orthorhombic Al2W3O12 by DFT-r2SCAN -> heat of formation -2.6 eV atom⁻¹
NaCuZrS3 (space group Cmcm) by DFT-r2SCAN -> heat of formation -1.4 eV atom⁻¹
GaTaO4 (space group C2/m) by DFT-r2SCAN -> heat of formation -2.6 eV atom⁻¹
Ti3Se (space group Cmcm) by DFT-r2SCAN -> heat of formation -0.7 eV atom⁻¹
tetragonal Cs2CrCl4 (space group I4/mmm) by r²SCAN+U+rVV10 -> heat of formation -1.9 eV atom⁻¹
rhombohedral InF3 (space group R-3c) by DFT-r2SCAN -> heat of formation -2.8 eV atom⁻¹ [measured: formation enthalpy = -1189.9 kJ/mol (298 K)]
MnFe2F6 (space group P42/mnm) by r²SCAN+U -> heat of formation -2.7 eV atom⁻¹
tetragonal In2WO6 (space group P42/mnm) by DFT-r2SCAN -> heat of formation -2.0 eV atom⁻¹
monoclinic La2Ti3O9 (space group C2/m) by DFT-r2SCAN -> heat of formation -3.5 eV atom⁻¹
rhombohedral MgC2S2O6F6 (space group R-3) by r²SCAN+rVV10 -> heat of formation -1.8 eV atom⁻¹
orthorhombic Mg2CdS3 (space group Fdd2) by DFT-r2SCAN -> heat of formation -1.4 eV atom⁻¹
As2Se2S (space group R-3m) by r²SCAN+rVV10 -> heat of formation -0.1 eV atom⁻¹
tetragonal Ca3Cu2O4Cl2 (space group I4/mmm) by DFT-r2SCAN -> heat of formation -2.2 eV atom⁻¹
monoclinic CuPdP2O7 (space group C2/c) by DFT-r2SCAN -> heat of formation -1.7 eV atom⁻¹
triclinic Zn2(AsO4)(OH) (space group P-1) by DFT-r2SCAN -> heat of formation -1.5 eV atom⁻¹ [measured: Zn2(AsO4)(OH) (Pnnm): formation enthalpy = -1402 kJ/mol (powder, 298.15 K, acid-solution calorimetry in 5 N HCl)]
trigonal Bi2Te3 (space group P-3m1) by r²SCAN+rVV10 -> heat of formation -0.3 eV atom⁻¹ [measured: Bi2Te3 (R-3m): formation enthalpy = -78.24 kJ/mol, or -0.1622 eV/atom (298 K)]